GGA-PBEsol predicts that Ni7Si4 (P-6m2, No. 187) (-1.5% biaxial strain in the (0001) plane) has a (0001) out-of-plane strain of 1.041 %.

GGA-PBEsol gives B2 TiNi a bulk modulus of 175 GPa. Experiment gives it a bulk modulus of 140 GPa (B2).

PET-OMAD-S+D3(BJ) (machine-learned potential) gives Mg2CdZnSe4 (P3m1) a ΔE_f of -0.8 eV/atom.

optB88-vdW gives B2 RhFe (Pm-3m, No. 221) an average DOS within approximately ±0.2 eV of the Fermi level of 1.157 states/eV per atom, a mean carrier speed at the Fermi energy of 2.943 10⁵ m/s, a spin polarization near the Fermi level of -79.75 % and a highest spin moment of any atom of 3.100 μB. Experimentally, it has an ordered moment of 3 μB (CsCl structure, for Fe, neutron scattering).

PET-OMat-S (machine-learned potential) gives ordered Zr0.5Ti0.5Si (Pmn21, No. 31) a volume per atom of 16 A^3/atom.

r²SCAN+D3(BJ) gives GaNaSeTe (R3m, No. 160) (on the lattice of InGaSeTe) an average DOS within approximately ±0.2 eV of the Fermi level of 0.636 states/eV per atom and a mean carrier speed at the Fermi energy of 2.322 10⁵ m/s.

HSE gives a freestanding sheet of VS2 a highest spin moment of any atom of 1.049 μB.

GGA-PBE gives 4H-SiC (+1% biaxial strain in the (11-20) plane) an energy difference ΔE with respect to the unstrained lattice of 3.374 meV/atom and an average in-plane stress (σ_xx + σ_yy)/2 (tensile > 0) of 5.190 GPa.